r²SCAN+U predicts that CoTe6O13 (space group P-1) has a volume of 14.4 Å³/atom. Measurements on CoTe6O13 (R-3) find a volume of 14.15 Å³/atom (298 K, diffraction). r²SCAN+rVV10 predicts that BaMgP2Sr (space group Cmc2_1) has a volume of 28.3 Å³/atom. r2SCAN gives BrHSr (space group P4/nmm) a volume of 21.8 Å³/atom. Experiment gives it a volume of 21.99 Å³/atom (diffraction). r²SCAN+rVV10 gives CaY2Te4 (space group P2/m) a volume of 34.2 Å³/atom.